Computed values

According to DFT (PBEsol), BiSb3Se2Te4 (Imm2) has a V/N of 29.2 Å3/atom.
According to r2SCAN meta-GGA, stannite Cu2CdSnSe4 (-2.4% (001) biaxial strain) has a frequency of the lowest Γ-point optical mode (negative values denote imaginary frequencies) of 46.77 cm⁻¹.
At the DFT (PBEsol) level, orthorhombic RuCoNi2Al4 (Pmmm) shows a DOS near E_F (about ±0.2 eV) of 0.376 states/eV per atom, a spin polarization around the Fermi energy of 4.20 % and a maximum atom-resolved spin moment of 0.194 μ_B.
According to DFT (PBEsol), NbRu2Ag (Fm-3m) has a frequency of the lowest Γ-point optical mode (negative values denote imaginary frequencies) of 147.8 cm⁻¹.
At the DFT (PBEsol) level, cubic FeRu (Pm-3m) shows a formation energy from the elements of 0.21 eV per atom.
At the DFT (PBEsol) level, tetragonal Al2CoNi (P4/mmm) shows a V/N of 11.5 Å3/atom.
At the DFT (PBEsol) level, orthorhombic CoNi2CuAl4 (Pmmm) (ε_[001] = +0.75%, uniaxial) shows a longest Co bond length in the first coordination shell of 2.475 Å.
According to SevenNet-0 (machine-learned potential), A7 Sb (-1% (0001) biaxial strain) (remark: without LO-TO splitting) has a highest phonon wavenumber at q = 0 (without LO–TO splitting) of 140 cm⁻¹. In the lab, unstrained Sb (R-3m) shows a highest zone-centre phonon of 155.8 cm⁻¹ (single crystal, 7 K, femtosecond pump-probe reflectivity).
According to DFT (PBE), tetragonal Sr2RuTaO6 (P4/mmm) has a V/N of 13.0 Å3/atom.
At the PET-MAD-S 1.6 (machine-learned potential) level, Zr2Ta (P3m1) shows a Hill-averaged shear modulus G_H of 14.79 GPa, a VRH-averaged elastic modulus E of 42.40 GPa, an elastic stiffness coefficient c11 of 156.1 GPa, an elastic stiffness coefficient c12 of 90.08 GPa, an elastic stiffness coefficient c13 of 73.58 GPa and an elastic stiffness coefficient c33 of 161.4 GPa.
According to DFT (PBEsol), CdZnW2O8 (P2) (+3% uniaxial strain along [010], other dimensions held) has an electron band mass of 1.60 m_e.
At the SevenNet-l3i5 (machine-learned potential) level, tetragonal LaBiAl2O6 (I-42m) (remark: without LO-TO splitting) shows a highest phonon wavenumber at q = 0 (without LO–TO splitting) of 717 cm⁻¹.
According to r2SCAN+rVV10, tetragonal H4InNF4 (I4/mcm) has a calculated energy gap of 4.65 eV.
At the r2SCAN meta-GGA level, monoclinic Mg4ZrSnO8 (P2/m) shows an electron band mass of 0.48 m_e.
According to HSE06@PBE, tetragonal rutile SnO2 has a calculated direct band gap of 2.344 eV. When it is measured, the band gap is 3.6 eV (n-type).
According to rSCAN, AgAuReCl6 (R3) has a calculated energy gap of 1.17 eV.